First-principles data

compound; space group; case; observed; theory; remark; result
Mg2Sn3O5; R3m, rhombohedral; -; -; SevenNet-0+D3(BJ) (machine-learned potential); -; E_f -1.64 eV/atom
WMoS4; Pmma; at 4 GPa; -; PBE+D3(BJ); -; hole eff. mass (directional harmonic avg.) 0.574 m0
tetragonal palladium monoxide; P4_2/mmc, tetragonal; -; -; SevenNet-0 (machine-learned potential); -; lowest zone-centre optic mode frequency (negative when imaginary) 108.4 cm⁻¹
W2MoSe9; Cmmm, orthorhombic; -; -; PET-OMAD-S (machine-learned potential); -; average volume per atom 31.4 Å3/atom
WMo2; P-3m1, trigonal; -; -; PBE; -; average volume per atom 15.9 Å3/atom
cadmoselite (cadmium selenide); -; -; volume = 28.05 Å³/atom (diffraction); PBE+D3(BJ); -; average volume per atom 28.7 Å3/atom
PtCoNi2Ge2Si2; Pm, monoclinic; -; -; PBEsol; -; DOS within ~0.2 eV of EF 0.297 states/eV per atom
TiO2-II; Pbcn; -; TiO2 (anatase, I41/amd): hole mass = 0.8 m_e (298 K); WC; -; hole eff. mass (directional harmonic avg.) 1.477 m0
ordered Ta0.75Nb0.25Co2; R3m, rhombohedral; -; -; PBEsol; -; total magnetic moment per atom 0.14 μB per atom
PbBi5; P-62m, hexagonal; at 6 GPa; -; optB88-vdW; -; average volume per atom 30.2 Å3/atom
Ge2N2O; Cmc2_1, orthorhombic; +2.4% biaxial strain in the (100) plane; -; MACE-MPA-0 (machine-learned potential); -; "total energy per atom referenced to zero strain 8.827 meV per atom; mean in-plane stress σ∥ (positive = tensile) 4.080 GPa"
CdZnTiSe4; I-4, tetragonal; -; -; revPBE; -; hole eff. mass (directional harmonic avg.) 0.786 m0
Li2NbAsO6; R3, rhombohedral; -; -; PBE; -; bulk modulus B 85 GPa
cobalt trichloride; P3_212, trigonal; -; -; PBE0; -; calculated bandgap 3.92 eV
ordered WS1.25Se0.75; Pm, monoclinic; +3% biaxial strain in the (001) plane; -; PET-OMat-S+D3(BJ) (machine-learned potential); -; average volume per atom 19.4 Å3/atom
FeCoPtNi; Pmmm; -; -; PBEsol; -; "DOS within ~0.2 eV of EF 0.757 states/eV per atom; average band velocity magnitude at EF 3.553 10⁵ m/s; spin polarization near EF -49.76 %; largest single-site spin moment (m_max) 2.908 μB"
GeZr3O8; R-3m, rhombohedral; -; -; PBEsol; -; calculated lowest direct bandgap 2.314 eV
ordered Zr0.75Hf0.25O2; P4/mmm, tetragonal; at 6 GPa; -; GW (G₀W₀@PBE); -; calculated lowest direct bandgap 4.901 eV
boron subphosphide; R-3m, rhombohedral; +1% biaxial strain in the (10-10) plane; -; PBEsol; -; static εr 7.9
CdFeSTe; Pmmm, orthorhombic; -; -; PBE; doubtful: it includes the strain energy of another functional's geometry; E_f 0.04 eV/atom
As2O3; -; sheet; -; PBEsol+D3(BJ); -; CBM depth below vacuum 2.30 eV
ZrSSe; -; two-dimensional structure; -; PBEsol; -; E_f -1.30 eV/atom
Ru6PdNiSi4; Pm, monoclinic; -; -; PBE; -; average volume per atom 13.2 Å3/atom
BaSrZr2O6; Cmmm, orthorhombic; -; -; LDA; doubtful: it includes the strain energy of another functional's geometry; E_f -3.66 eV/atom